Crystal & Symmetry & Case & Functional & Remark & Result & measured \\
\hline
B2 NiAl & Pm-3m & -1.6% uniaxial strain along [001] & PET-OMat-S (machine-learned potential) & - & V/N 12.0 Å3/atom & unstrained NiAl (Pm-3m): volume 11.96 Å³/atom (diffraction) \\
LiBiZr₂O₆ & R3 & - & PBEsol & - & conduction-band effective mass 0.71 m0 & - \\
YInAl₆O₁₂ & P1 & - & r²SCAN & - & enthalpy of formation -3.09 eV per atom & - \\
tetragonal ZrOS & - & +2% uniaxial strain along [110] & GW (G0W0@PBE) & - & calculated minimum direct band gap 1.585 eV & - \\
Fe₂S₃O₉ & P6₃/m & - & PBE+U & - & V/N 14.4 Å3/atom & - \\
Si2GeN4 & P21/m & - & PBE & doubtful & conduction-band effective mass 0.45 m0 & - \\
ZrPd3Si3Ge & Pm & - & PBE & - & enthalpy of formation -0.41 eV per atom & - \\
In₄PAs₂Sb & Amm2 & - & GFN1-xTB (tight binding) & - & lowest optical phonon frequency at Γ (imaginary shown as negative) -40.14 cm⁻¹ & - \\
HfSnS₄ & P3̄m1 & on the lattice of HfSnSe4 & HSEsol & - & calculated E_gap 1.87 eV & - \\
thortveitite-type Cd2As2O7 & C2/m & - & r²SCAN & - & calculated E_gap 2.28 eV & - \\
zinc blende MgTe & - & - & PBE+D3(BJ) & - & νH 0.361; longitudinal wave velocity of the polycrystalline aggregate 3.730 km s⁻¹; aggregate shear-wave velocity VS 1.740 km s⁻¹; Debye temperature from elastic wave velocities 181.9 K & - \\
Mg₆ZnO₇ & R3̄m & - & WC & - & directionally averaged hole effective mass (harmonic mean) 1.721 m0 & - \\
fcc Ti & - & - & EAM (force field) & - & longitudinal wave velocity of the polycrystalline aggregate 5.711 km s⁻¹; aggregate shear-wave velocity VS 2.777 km s⁻¹; Debye temperature from elastic wave velocities 354.9 K & Ti (P63/mmc): longitudinal speed of sound 6100 m/s (298 K), transverse speed of sound 3.125 km/s (polycrystal, 295 K); Ti (α, A3, P63/mmc): Debye temperature 415 K \\
Mg₂PCl & R3m & -2.4% biaxial strain in the (0001) plane & HSE06@PBE & - & calculated E_gap 0.97 eV & - \\
MnVAsSb & P3m1 & at 2 GPa & PBEsol & - & a-axis length 3.602 Å; lattice constant c 5.937 Å; ρ_calc 7.533 g cm⁻³; ⟨dNN⟩ 2.500 Å & - \\
Sn2GeSi3N8 & Pm & - & PBEsol & - & distance from tin to the closest atom in its first coordination shell 1.963 Å; distance from Sn to its farthest first-shell neighbor 2.061 Å & - \\
ScGaAl2O6 & R3 & R3 order with 50% unlike pairs & SevenNet-l3i5 (machine-learned potential) & - & V/N 9.8 Å3/atom & - \\
TiFe5Co6 & P2/m & - & LDA & - & a-axis length 6.159 Å; unit cell dimension b 2.848 Å; lattice constant c 7.777 Å; ρ_calc 8.747 g cm⁻³; ⟨dNN⟩ 2.390 Å; conventional unit cell angle β 108.7 ° & - \\
Sn2GeSiO8 & Cmmm & - & MACE-MPA-0 (machine-learned potential) & - & V/N 10.6 Å3/atom & - \\
rhombohedral Cr₂Se₃ & - & - & PBE & doubtful & DOS within ~0.2 eV of EF 0.154 states/eV per atom; DOS spin polarization near EF 98.96 % & - \\
GeSSe & - & sheet & PBEsol & - & ⟨dNN⟩ 2.456 Å; z_max − z_min of the atomic positions 3.078 Å; a-axis length 3.474 Å; unit cell dimension b 6.030 Å; avg. NN distance at the Ge site (6 neighbors) 2.477 Å & - \\
HfZrTi₂O₈ & C222 & - & RPBE & - & calculated E_gap 2.30 eV & - \\
CuGaTe₂ & R3m & - & PBEsol & - & calculated E_gap 0.00 eV & CuGaTe2 (chalcopyrite, I-42d): band gap 1.23 eV \\
Cu6Hg3As4S12 & R3 & +1.5% uniaxial strain along [0001] & PBE & - & strain averaged over the two transverse directions -0.378 % & - \\
HfW₂TiO₈ & P2/m & - & PW91 & - & calculated E_gap 0.00 eV & - \\
GaAs & P6₃/mmc & - & PBEsol & - & bulk modulus 77 GPa & GaAs (zincblende, F-43m): bulk modulus 75.5 GPa (300 K) \\
CdSnN2 & P3m1 & at 3 GPa & PBE & - & V/N 16.0 Å3/atom & - \\
AlB2-type TaB₂ & - & - & r²SCAN & - & bulk modulus 316 GPa & bulk modulus 336.3 GPa (AlB2-type hexagonal, powder, equation of state from high-pressure X-ray diffraction) \\
NbWFe₂Ga₄Ge₄ & I4̄2m & - & r²SCAN & not the ground state; doubtful: it includes the strain energy of another functional's geometry & enthalpy of formation 0.03 eV per atom & - \\
BaSrHf₂O₆ & P4/mmm & +2% uniaxial strain along [001], other dimensions held & PBEsol & - & calculated E_gap 3.61 eV & - \\
Li₂TaNbS₆ & R3 & -2% biaxial strain in the (0001) plane & PBE & - & calculated minimum direct band gap 0.885 eV & - \\
PtPb₄ & Ccce & - & MACE-MPA-0 (machine-learned potential) & - & lowest optical phonon frequency at Γ (imaginary shown as negative) 29.69 cm⁻¹ & - \\